ScAsTe (P4/nmm, No. 129) by LDA => volume 20.9 Å³ per atom
lead scandium oxide (Pb3Sc4O9) (R3, No. 146) by HSE06 (remark: doubtful: it includes the strain energy of another functional's geometry) => formation energy -2.64 eV per atom
calcium tin sulfide (CaSnS3) (Pm-3m, No. 221), at 12 GPa by SevenNet-0 (machine-learned potential) => volume 21.6 Å³ per atom
intermetallic Fe5Sn (P-3m1, No. 164) by PBEsol => density of states within about 0.2 eV of the Fermi level 0.797 states/eV per atom, spin polarisation near the Fermi level -24.13 %, largest spin moment on one atom 2.429 μB
mercury silver arsenide (HgAg4As2) (R-3m, No. 166) by PBEsol => formation energy 0.15 eV per atom
silver nickel vanadium sulfide (AgNi2VS4) (P-42m, No. 111), +2% biaxial strain in the (001) plane by HSE06 => magnetic moment 0.25 μB per atom
ilmenite-type LiNbO3 (R-3, No. 148), +1.8% shear strain between [1-100] and [0001] by PBEsol+DMFT => computed band gap 5.09 eV; vs lab value: unstrained LiNbO3 (phase not stated): band gap = 4.19 eV (6 K, indirect, optical absorption)
strontium manganese arsenide (SrMnAs) (P4/nmm, No. 129), at 4.5 GPa by PBEsol => elastic constant C13 40.74 GPa, elastic constant C33 27.50 GPa, elastic constant C44 38.40 GPa, largest spin moment on one atom 1.886 μB, Poisson's ratio (Hill average) 0.231, longitudinal speed of sound in a polycrystal 3.796 km/s
Sr3Cd4Si2 (C2/m) by PBEsol => formation energy -0.35 eV per atom
PbHg3S2Se2 (Pmm2, No. 25), Amm2 order by r2SCAN => volume 30.1 Å³ per atom
indium gallium arsenide (InGaAs2) (Cmmm, No. 65) by HSE06 => computed band gap 0.00 eV; vs lab value: Ga0.5In0.5As (alloy): band gap = 0.8 eV (polycrystal, 100 K, direct, n = 5e16 to 2.5e18 cm-3, photoconductivity)
PS (P-3m1, No. 164) by GW (G0W0 from r²SCAN) (remark: doubtful) => computed band gap 0.66 eV
lead zinc sulfide (PbZn2S3) (P3m1, No. 156) by AM05 (remark: doubtful: it includes the strain energy of another functional's geometry) => formation energy -0.49 eV per atom
hafnium aluminum carbide (Hf2Al2C) (R-3m, No. 166) by rMS-RPBEl => density of states within about 0.2 eV of the Fermi level 0.497 states/eV per atom
CTe2 (Cmce, No. 64), at 4 GPa by HSE06+D3(BJ) (remark: doubtful) => Poisson's ratio (Hill average) 0.154
tetragonal SiS2 (I-42d) by PBEsol => volume 21.7 Å³ per atom; vs lab value: volume = 21.34 Å³/atom (diffraction)
intermetallic ZnCd3Ta2Pd18 (I4mm, No. 107) by PBEsol => density of states within about 0.4 eV of the Fermi level 0.715 states/eV per atom
lanthanum iron nickel oxide (La2FeNiO6) (R-3, No. 148) by MS-B86bl (remark: doubtful: it includes the strain energy of another functional's geometry) => formation energy -2.27 eV per atom
potassium ruthenium hydride (K2RuH6) (P-3m1, No. 164) by PBEsol => computed band gap 0.40 eV
CsFeSb (P4/nmm) by mBEEF => density of states within about 0.2 eV of the Fermi level 0.658 states/eV per atom, largest spin moment on one atom 2.932 μB
Heusler TiFe2Si by LDA => bulk modulus 267 GPa
intermetallic Ti4Pt5Pd (P4/mmm, No. 123) by PET-MAD-S 1.6 (machine-learned potential) => formation energy -0.85 eV per atom
PuOs2 (P63/mmc), +0.75% shear strain between [1-100] and [11-20] by PBEsol => density of states within about 0.4 eV of the Fermi level 2.175 states/eV per atom, spin polarisation near the Fermi level 57.25 %, largest spin moment on one atom 4.517 μB, energy relative to the unstrained cell 0.138 meV/atom, shear stress 0.326 GPa
Ga2AlTe4 (Fmm2) by PBEsol => density of states within about 0.4 eV of the Fermi level 0.230 states/eV per atom